DFT results

scandium selenite (10-11) [P63/m, no. 176] was studied in DFT (r2SCAN), where its IP equals 7.07 eV.
Within r2SCAN+rVV10, In31TcTe16Se32 [Cm, no. 8] is found to have a bulk modulus K of 18 GPa.
Within the study of a defect in HSE06 (with r2SCAN's lattice and size correction), P on Si's site in chalcopyrite MgSiAs2 [I-42d] is found to have a HSE06 donor charge transition level below the conduction band minimum of 0.24 eV, a defect acceptor ionization energy E_A − E_V calculated with HSE06 of 1.57 eV and an ionisation energy of the defect's deepest level with respect to the nearer band edge (HSE06) of 0.24 eV.
Within DFT (r2SCAN), Th2Zn17-type Sm2Fe15Al2 [R-3m, no. 166] is found to have a ρ of 7.34 g/cc, an E_hull (compound itself excluded from the hull) of 84 meV per atom and an electronic DOS g(E_F) of 0.69 per eV per atom.
Hf6RuSb2 [P-62m] was studied in DFT (r2SCAN), where its shear modulus μ equals 66 GPa and its Young's modulus equals 171 GPa.
Within DFT (r2SCAN), La2NiIr [Amm2, no. 38] is found to have an average volume per atom of 23.4 A^3/atom.
The (211) surface of ZnV2O4 [Fd-3m] was studied in DFT (r2SCAN), where its surface formation energy equals 1.60 J m⁻².
orthorhombic calcium hafnate (0 0 1) was studied in DFT (r2SCAN), where its IP equals 6.14 eV.
Within DFT (r2SCAN), η-Ti3Cu3O (1 1 1) is found to have a DFT-r2SCAN adsorption energy of atomic oxygen of -3.53 eV, an OOH adsorption energy (r2SCAN) of 1.59 eV and an atomic oxygen adsorption energy minus OOH adsorption energy from the r²SCAN meta-GGA of -5.12 eV.
Within hybrid DFT (HSE06), LaBiOSe2 [P4/nmm, no. 129] is found to have a calculated lowest direct bandgap of 1.02 eV.
TiIrZn (10-10) [P-3m1, no. 164] was studied in DFT (r2SCAN), where its vacuum work function equals 3.92 eV.
The (100) surface of Ca3GaAs3 [Pnma] was studied in DFT (r2SCAN), where its IP equals 3.42 eV.
C11b FeAl2 (0 0 1) was studied in DFT (r2SCAN) (remark: on (001), next to Al), where its r2SCAN CH4(g) dissociative chemisorption barrier equals 1.406 eV, its r2SCAN energy of CH4 fragments coadsorbed on neighboring sites equals -0.11 eV and its r2SCAN transition-state energy for CH4 dissociation equals 1.41 eV.
Within DFT (r2SCAN), BaZn2Si2O7 (1 1 0) [Cmcm, no. 63] (remark: about 1.3 eV less on a face of like energy) is found to have an E_vac − E_CBM (semilocal DFT) of 3.07 eV and a semilocal IP of 7.08 eV.
Within hybrid DFT (HSE06), SrCd2P2 [P-3m1, no. 164] is found to have a hole Fermi surface complexity factor (HSE06) of 1.1, a HSE06 hole effective mass along the lightest direction of 0.41 m₀, a largest eigenvalue of the HSE06 hole effective mass tensor of 0.69 m₀, a minimum vertical separation between the two highest valence bands near the VBM (HSE06) of 0.04 eV, an assured N_v*K* for holes (HSE06) of 1.1 and an assured DOS mass m_d* for holes from HSE06 of 0.52 m₀.
Ba3GeO [Pnma, no. 62] was studied in r2SCAN+rVV10, where its calculated energy gap equals 0.45 eV. Experiment gives it a band gap of 0.58 eV (orthorhombic inverse perovskite, ceramic, 300 K, diffuse reflectance).